DFT results

Q: What does HSE06@PBE give for the (1 1 0) facet of AlN (F-43m) (7.7 Å film)?
A: The IP is 6.42 eV.
Measurements on AlN (P63mc) find an ionisation energy of 9.5 eV (air-exposed epitaxial film, unchanged after sputter and anneal, synchrotron ARUPS).

Task: estimate the HSE06@PBE result for the (110) surface of HfSiO4 (I41/amd) (4.6 Å film).
Answer: IP 9.12 eV

Q: What does HSE06@PBE give for a sheet of Sn3SSe5 (R3) (2 layers) (remark: doubtful)?
A: The IP is 6.45 eV.

Q: What does r2SCAN give for the (0 1 0) facet of Ti2N2O (Cc) (7.7 Å film)?
A: The IP is 6.47 eV.

Q: What does PBEsol give for the (11-20) facet of ordered In0.6Al0.4P (R3m) (4.0 Å film)?
A: The IP is 5.64 eV.

Task: estimate the revTPSS result for the (10-10) surface of wurtzite CdS (P63mc) (14.3 Å film).
Answer: IP 5.92 eV
In the lab, CdS (P63mc) shows an ionisation energy of 7.26 eV (photoemission).

Task: estimate the HSE06@PBE result for the (1 0 0) facet of RbKS3 (Cmc2_1) (7.4 Å film).
Answer: IP 5.21 eV

Q: What does LDA give for the (11-20) facet of AlBN2 (R3m) (7.2 Å film)?
A: The IP is 5.10 eV.

Task: estimate the r2SCAN result for a sheet of HfPtSSe3 (Cm) (1 layer) (remark: doubtful).
Answer: IP 5.67 eV

Q: What does rev-vdW-DF2 give for a sheet of 3R-GaSe (1 layer)?
A: The IP is 6.00 eV.
Measurements on GaSe (phase not stated) find an ionisation energy of 5.4 eV.

Task: estimate the PBEsol result for the (1 1 0) facet of Pb6S5Se (P2/m) (11.1 Å film).
Answer: IP 4.92 eV

Q: What does HSE06@PBE give for a sheet of BiInSe3 (remark: doubtful)?
A: The IP is 6.13 eV.